Calculated properties

compound  symmetry  case  experiment  functional  volume [Å^3/atom]
monoclinic ordered Sn0.25Ge0.125Si0.625  Pm  (100) plane strained biaxially by +3%  -  r²SCAN  24.9
tetragonal GaCuBTe4  I-4  -  -  GGA-PBE  26.6
cubic CsO4Cl  -  (111) plane strained biaxially by +2.4%  unstrained CsO4Cl (F-43m): volume 21.01 Å³/atom (diffraction)  SevenNet-l3i5 (machine-learned potential)  22.5
AgSbO3  Fd-3m  -  volume 13.44 Å³/atom (298 K, diffraction)  GGA-PBE  14.2
monoclinic CrScNaO4  P2_1  -  -  PBE+U  11.1
TaSbSe5  I4mm  -  -  GGA-PBE  47.1
CdSc2S4  Fd-3m  -  -  optB88-vdW  22.5
orthorhombic trisodium antimonide  Pmm2  -  Na3Sb (P63/mmc): volume 29.48 Å³/atom (diffraction)  GGA-PBEsol  28.0
rhombohedral Ni3CrLi4O8  R-3m  -  -  PBE+U  8.8
trigonal ordered MoSe1.5Te0.5  P3m1  P3m1-type order, 6% pairs of dissimilar atoms  -  PBE+D3(BJ)  20.8
monoclinic ordered In0.625Al0.375P0.875As0.125  Cm  (001) plane strained biaxially by +3%  -  GGA-PBEsol  24.3
monoclinic Zr2Hf4C3N3  Cm  (010) plane strained biaxially by +2.4%  -  MACE-MPA-0 (machine-learned potential)  12.6
trigonal In5Ag9  P3m1  -  -  PET-OMAD-S (machine-learned potential)  19.4
orthorhombic CsNSe  Amm2  -  -  LDA  25.5
tetragonal YGe2NbO8  I-4  -1% axial strain in the [100] direction  -  GGA-PBEsol  10.5
trigonal ordered Al0.5In0.5GaO3  P-3m1  (0001) plane strained biaxially by +0.5%  -  PET-MAD-S 1.6 (machine-learned potential)  10.7